When Ag2CaCdI6 (R-3) (temperature: 300) is calculated with PET-OMAD, anharmonic (SCPH), static frequency at 300 K (on a structure that the potential relaxed and DFT didn't), the static frequency of the lowest optical mode at Γ at 300 K by SCPH in a learned potential is 30 cm⁻¹.
When MgBr2 (P-3m1) (gap: HSE06) is calculated with the Bethe-Salpeter equation (on r²SCAN's bands, from HSE06's gap), the photon energy of the first bright exciton (counted from HSE06's gap) is 5.18 eV.
We ran r2SCAN meta-GGA on trigonal RbTl(SeO<sub>4</sub>)<sub>2</sub> (P321, trigonal) and found that its calculated band gap is 2.44 eV.
We ran Boltzmann equation in PET-MAD, on a structure that the potential relaxed and DFT didn't on tetragonal Li<sub>2</sub>SrGeS<sub>4</sub> (I-42m, tetragonal) (temperature: 300) and found that its mean lattice thermal conductivity at 300 K by the Boltzmann equation in a learned potential is 3.04 W/(m K), its lattice thermal conductivity in its best direction at 300 K by the Boltzmann equation in a learned potential is 3.29 W/(m K), its lattice thermal conductivity in its worst direction at 300 K by the Boltzmann equation in a learned potential is 2.53 W/(m K), its ratio of the best direction's lattice thermal conductivity to the worst's at 300 K by the Boltzmann equation in a learned potential is 1.30, its mean lattice thermal conductivity with one isotope of each element at 300 K by the Boltzmann equation in a learned potential is 3.08 W/(m K) and its mean width of the phonons, as a share of their frequency, at 300 K by the Boltzmann equation in a learned potential is 2.3 %.
We ran r2SCAN meta-GGA on cubic YNi<sub>4</sub>In (F-43m, cubic) and found that its volume is 14.2 Å³/atom.
We ran time-dependent LDA on tetragonal KLaS<sub>4</sub> (P4/nbm, tetragonal) and found that its main peak of electron energy loss by TDDFT is 21.4 eV.
When rhombohedral CrTh<sub>2</sub>TiN<sub>6</sub> (R3, rhombohedral) is calculated with r2SCAN meta-GGA, the volume is 12.0 Å³/atom.
When Cu3Au-type PtCu<sub>3</sub> (compare: elements) is calculated with RPBE, the volume in RPBE is 13.32 Å³ per atom and the formation energy in RPBE is -0.142 eV per atom. Measurements on PtCu3 (Pm-3m) find a formation enthalpy of -43.19 kJ/mol (powder, direct synthesis calorimetry).
When orthorhombic Ba<sub>2</sub>BiSb<sub>2</sub> (Immm, orthorhombic) is calculated with r²SCAN+rVV10, the width of the hyperbolic range of photon energy is 0.39 eV, the chroma C* is 2, the lightness L* is 74, the redness a* is 2, the yellowness b* is -2 and the least plasma energy over polarisations is 0.94 eV.
When monoclinic Hf<sub>2</sub>TaN<sub>4</sub> (C2/m, monoclinic) is calculated with r2SCAN meta-GGA, the width of the hyperbolic range of photon energy is 0.32 eV, the chroma C* is 4, the lightness L* is 60, the redness a* is 2, the yellowness b* is -4 and the least plasma energy over polarisations is 2.51 eV.
We ran an independent-particle absorption spectrum (r²SCAN+rVV10, shifted to HSE06's gap) on rhombohedral ZnAl<sub>3</sub>ZrN<sub>5</sub> (R3m, rhombohedral) and found that its electronic permittivity by independent particles is 5.41, its long-wave birefringence by independent particles is 0.043, its long-wave refractive index by independent particles is 2.33, its spread of the onset of absorption between polarisations is 0.04 eV and its calculated height of the onset of absorption above the band gap is 1.08 eV.
We ran r2SCAN meta-GGA on K2ThO3 (C2/m) and found that its net moment is 0.00 μB/atom.
We ran r2SCAN meta-GGA on monoclinic YNb<sub>3</sub>S<sub>6</sub> (Cm, monoclinic) and found that its net moment is 0.00 μB/atom.
We ran HSE06 hybrid DFT on scheelite HfGeO<sub>4</sub> and found that its net moment is 0.00 μB/atom.
When Sn5O2(PO4)2 (C2) is calculated with r2SCAN meta-GGA, the energy of formation is -1.78 eV/atom.
When rhombohedral Sn<sub>2</sub>TeI<sub>2</sub> (R-3m, rhombohedral) is calculated with DD-RSH-CAM with spin-orbit coupling, the calculated band gap is 1.08 eV.